Computed values

AM05 run on Ti2LaKO6 in Imm2, No. 44 finished: theoretical widest gap in the density of states around E_F = 1.911 eV, theoretical energy gap between occupied and unoccupied states = 1.911 eV
HSE12s run on VB2F8 in C2/m, No. 12, O_F (site 3 of 3), 3.12% O substitution (remark: doubtful) finished: theoretical widest gap in the density of states around E_F = 3.356 eV
r2SCAN+D3(BJ)-ATM run on wolframite-type gallium orthotantalate in P2/c, No. 13 finished: theoretical widest gap in the density of states around E_F = 4.107 eV, theoretical energy gap between occupied and unoccupied states = 4.107 eV; vs observed: band gap = 4.61 eV (powder, diffuse reflectance)
r2SCAN+D3(BJ) run on AuPSe4 in P-1, No. 2, Ge_P, 1/6 substitution finished: theoretical widest gap in the density of states around E_F = 0.786 eV, theoretical energy gap between occupied and unoccupied states = 0.000 eV
DD-RSH-CAM run on WHfBaN4 in P21/m, No. 11 finished: theoretical widest gap in the density of states around E_F = 3.292 eV, theoretical energy gap between occupied and unoccupied states = 3.292 eV
HSE06 run on ScCs2Cl5 in P4/mmm, No. 123, Hf_Sc, 1/4 substitution finished: theoretical widest gap in the density of states around E_F = 4.458 eV, theoretical energy gap between occupied and unoccupied states = 0.589 eV, total spin magnetic moment of the cell = 1 μ_B, largest single-site spin moment (m_max) = 0.549 μ_B
r2SCAN+D3(BJ)-ATM run on Ga3Al4P2As5 in I-4m2, Zn substituting for Al (next to 2 As and 2 P), 1 in 8 finished: theoretical widest gap in the density of states around E_F = 1.413 eV, theoretical energy gap between occupied and unoccupied states = 0.000 eV
r2SCAN+D3(BJ) run on titanium trisulphide in P21/m, No. 11, Rh_Ti, 1/8 substitution finished: theoretical widest gap in the density of states around E_F = 0.613 eV, theoretical energy gap between occupied and unoccupied states = 0.000 eV; vs observed: undoped TiS3 (P21/m): band gap = 1.3 eV